{"formula": "brucite-type CdH₂O₂", "case": "2D slab, 4 layers", "xc": "r2SCAN+rVV10", "height difference Δz between the highest and lowest atoms [Å]": 17.96, "average layer-to-layer distance [Å]": 4.601}
{"formula": "zinc-blende cadmium telluride", "case": "P atom occupying a Te lattice site, 1 in 16", "xc": "MACE-MPA-0 (machine-learned potential)", "substitution energy [eV]": 0.8}
{"formula": "TiCoSi(101̄0) surface", "sg": "P6̄2m", "case": "15.6 Å film", "xc": "GGA-PBE", "electronic density of states near the Fermi level (within about 0.2 eV) [states/eV per atom]": 0.926}
{"formula": "InAlO₃", "sg": "C2/m", "case": "neutral Al-on-In antisite defect, 30-atom cell, from the pure elements", "xc": "SevenNet-0 (machine-learned potential)", "formation energy E_f [eV]": -3.0}
{"formula": "LuRu2Si2", "sg": "I4/mmm", "case": "(100) surface, 8.3 Å film", "xc": "GGA-PBEsol", "calculated band gap [eV]": 0.0}
{"formula": "AlBNP", "sg": "P3m1", "case": "neutral missing B atom, 36-atom cell", "xc": "r²SCAN", "total magnetization of the cell [Bohr magnetons]": 1.023, "highest spin moment of any atom [Bohr magnetons]": 0.081}
{"formula": "SiGeO4", "sg": "Cmmm", "xc": "SevenNet-l3i5+D3(BJ) (machine-learned potential)", "average volume per atom [A^3/atom]": 9}
{"formula": "Pd₅PtGe₃(010) surface", "sg": "Amm2", "case": "5.8 Å film", "xc": "GGA-PBEsol", "electron work function [eV]": 4.7}
{"formula": "In₂GaAlN₄", "sg": "P3m1", "case": "neutral missing Al atom, 32-atom cell, from the pure elements", "xc": "SevenNet-0 (machine-learned potential)", "formation energy E_f [eV]": 8.3}
{"formula": "niobium nitride", "case": "(101̄0) thin film, about 10 Å thick", "xc": "GGA-PBEsol", "calculated band gap [eV]": 0.0}
{"formula": "BiSbSe2Te", "sg": "R3m", "case": "sheet, 2 layers", "xc": "GGA-PBE", "calculated direct gap Eg,dir [eV]": 0.685, "experiment": "bulk BiSbSe2Te (tetradymite solid solution, R-3m): band gap 0.3 eV (77 K, scanning tunneling spectroscopy)"}
{"formula": "HfSiO4", "sg": "Cmmm", "case": "(010) surface, 13.0 Å film", "xc": "revPBE", "ionization energy [eV]": 7.1}
{"formula": "alpha-silicon nitride", "sg": "P31c", "case": "O atom occupying a N lattice site (site 1 of 4), 1 in 16", "xc": "GGA-PBEsol", "a-axis length [Å]": 7.798, "c-axis lattice parameter [Å]": 5.665, "average nearest-neighbor distance at the 3-coordinate dopant site [Å]": 1.817, "change in cell volume per atom [%]": 1.353}
{"formula": "SrScB₄C₄", "sg": "P4/m", "case": "Nb atom occupying a Sc lattice site, 1 in 4", "xc": "GGA-PBEsol", "a-axis length [Å]": 5.339, "c-axis lattice parameter [Å]": 3.525, "average nearest-neighbor distance at the 16-coordinate dopant site [Å]": 2.644, "change in cell volume per atom [%]": -1.255}
{"formula": "TaWN₂", "sg": "Pmm2", "case": "neutral missing Ta atom, 32-atom cell, from the pure elements", "xc": "GGA-PBEsol", "formation energy E_f [eV]": 0.2}
{"formula": "Sn₂S₃Se", "sg": "C2/m", "case": "2D slab, 2 layers", "xc": "PBE0", "E_vac − E_CBM [eV]": 4.7}
{"formula": "Ir₂Co(100) surface", "sg": "Immm", "case": "5.3 Å film", "xc": "GGA-PBEsol", "surface energy per unit area [J m⁻²]": 3.2}
{"formula": "WSiO₄", "sg": "I4₁md", "xc": "r²SCAN", "formation energy from the elements [eV per atom]": -2.3}
{"formula": "Y₃Fe₂", "sg": "P6₃/m", "xc": "GGA-PBEsol", "calculated band gap [eV]": 0.0}
{"formula": "Mg2CdO3", "sg": "P-3m1", "case": "(10-10) surface, 7.9 Å film", "xc": "revPBE", "electron work function [eV]": 3.5}
{"formula": "niobium disilicide", "sg": "P3₁12", "case": "Zr atom occupying a Nb lattice site, 1 in 9", "xc": "PET-OMat-S (machine-learned potential)", "substitution energy [eV]": 0.1}
{"formula": "PbCdS₂", "sg": "Pmn2₁", "xc": "GLLB-SC", "calculated band gap [eV]": 1.9}
{"formula": "WSiC₂", "sg": "P3m1", "case": "neutral missing C atom (next to 1 Si and 3 W), 36-atom cell", "xc": "GGA-PBEsol", "electronic density of states near the Fermi level (within about 0.4 eV) [states/eV per atom]": 0.289}
{"formula": "Zr₅CN₄", "sg": "R3̄m", "case": "Hf atom occupying a Zr lattice site (site 3 of 3), 20% Hf", "xc": "GGA-PBEsol", "a-axis length [Å]": 3.229, "c-axis lattice parameter [Å]": 39.55, "average nearest-neighbor distance at the 6-coordinate dopant site [Å]": 2.275, "change in cell volume per atom [%]": -0.857}